{"compound": "AgAu2In2Ni", "space_group": "R3m", "method": "PET-OMat-S (machine-learned potential)", "remark": "without LO-TO splitting", "highest-frequency Γ mode without LO–TO splitting [1/cm]": 169}
{"compound": "Ag9Zn2", "space_group": "C2/m", "method": "MACE-MPA-0 (machine-learned potential)", "remark": "without LO-TO splitting", "highest-frequency Γ mode without LO–TO splitting [1/cm]": 142}
{"compound": "Fe2P2Ta", "space_group": "P-3m1", "method": "DFT-PBEsol", "remark": "without LO-TO splitting", "highest-frequency Γ mode without LO–TO splitting [1/cm]": 474}
{"compound": "HfS2Se2W", "space_group": "P-3m1", "method": "rVV10", "remark": "without LO-TO splitting", "highest-frequency Γ mode without LO–TO splitting [1/cm]": 331}
{"compound": "CsGeBiCl6", "space_group": "P312", "method": "PET-OMAD-S (machine-learned potential)", "remark": "without LO-TO splitting", "highest-frequency Γ mode without LO–TO splitting [1/cm]": 239}
{"compound": "HfIrIn5", "space_group": "P4/mmm", "method": "DFT-PBEsol", "remark": "without LO-TO splitting", "highest-frequency Γ mode without LO–TO splitting [1/cm]": 188}
{"compound": "Nb5CrMn4", "space_group": "P4/mmm", "method": "PET-OMat-S (machine-learned potential)", "remark": "without LO-TO splitting", "highest-frequency Γ mode without LO–TO splitting [1/cm]": 295}
{"compound": "LaLuSi2", "space_group": "Amm2", "method": "DFT-PBEsol", "remark": "without LO-TO splitting", "highest-frequency Γ mode without LO–TO splitting [1/cm]": 347}
{"compound": "Ge3Pb2Sn3", "space_group": "R3m", "method": "PET-MAD-S 1.6 (machine-learned potential)", "remark": "without LO-TO splitting", "highest-frequency Γ mode without LO–TO splitting [1/cm]": 241}
{"compound": "MgS3TeZn3", "space_group": "R3m", "method": "PET-OMat-S (machine-learned potential)", "remark": "without LO-TO splitting", "highest-frequency Γ mode without LO–TO splitting [1/cm]": 373}
{"compound": "TaCo4Al5", "space_group": "P4/mmm", "method": "DFT-HSE06", "remark": "without LO-TO splitting", "highest-frequency Γ mode without LO–TO splitting [1/cm]": 445}
{"compound": "WRu6Si5", "space_group": "Cmmm", "method": "DFT-PBEsol", "remark": "without LO-TO splitting", "highest-frequency Γ mode without LO–TO splitting [1/cm]": 417}
{"compound": "BiCd4P2Rb", "space_group": "R-3m", "method": "PET-OMat-S (machine-learned potential)", "remark": "without LO-TO splitting", "highest-frequency Γ mode without LO–TO splitting [1/cm]": 237}
{"compound": "matlockite-type BaClF", "method": "PET-OMat-S (machine-learned potential)", "remark": "without LO-TO splitting", "highest-frequency Γ mode without LO–TO splitting [1/cm]": 270}
{"compound": "bismuth niobate (BiNbO4)", "space_group": "P2/c", "method": "SevenNet-0 (machine-learned potential)", "remark": "without LO-TO splitting", "highest-frequency Γ mode without LO–TO splitting [1/cm]": 709, "measured": "BiNbO4 (Pnna): highest zone-centre phonon = 894 cm⁻¹ (powder, Raman scattering at room temperature)"}
{"compound": "AlB2-type tantalum diboride", "method": "DFT-PBEsol", "remark": "without LO-TO splitting", "highest-frequency Γ mode without LO–TO splitting [1/cm]": 814}
{"compound": "Mn4ScTa", "space_group": "P4/mmm", "method": "PET-OMat-S (machine-learned potential)", "remark": "without LO-TO splitting", "highest-frequency Γ mode without LO–TO splitting [1/cm]": 264}
{"compound": "Al3Si5N9O", "space_group": "Pbcm", "method": "SevenNet-0 (machine-learned potential)", "remark": "without LO-TO splitting", "highest-frequency Γ mode without LO–TO splitting [1/cm]": 1248}
{"compound": "CoFePd2", "space_group": "Pmmm", "method": "SevenNet-l3i5 (machine-learned potential)", "remark": "without LO-TO splitting", "highest-frequency Γ mode without LO–TO splitting [1/cm]": 270}
{"compound": "Hg2STe2Zn", "space_group": "P3m1", "method": "SG4", "remark": "without LO-TO splitting", "highest-frequency Γ mode without LO–TO splitting [1/cm]": 253}
{"compound": "Ag4BaSn", "space_group": "F-43m", "method": "DFT-PBEsol", "remark": "without LO-TO splitting", "highest-frequency Γ mode without LO–TO splitting [1/cm]": 190}
{"compound": "H4P2Yb", "space_group": "I4_1/amd", "method": "MACE-MPA-0 (machine-learned potential)", "remark": "without LO-TO splitting", "highest-frequency Γ mode without LO–TO splitting [1/cm]": 2252}
{"compound": "RuTi3", "space_group": "Pm-3n", "method": "DFT-PBEsol", "remark": "without LO-TO splitting", "highest-frequency Γ mode without LO–TO splitting [1/cm]": 331}
{"compound": "CuPd2Zr3", "space_group": "Cmmm", "method": "SevenNet-l3i5 (machine-learned potential)", "remark": "doubtful: it relaxed to a cell whose proportions differ from the given one's by over 8%; without LO-TO splitting", "highest-frequency Γ mode without LO–TO splitting [1/cm]": 177}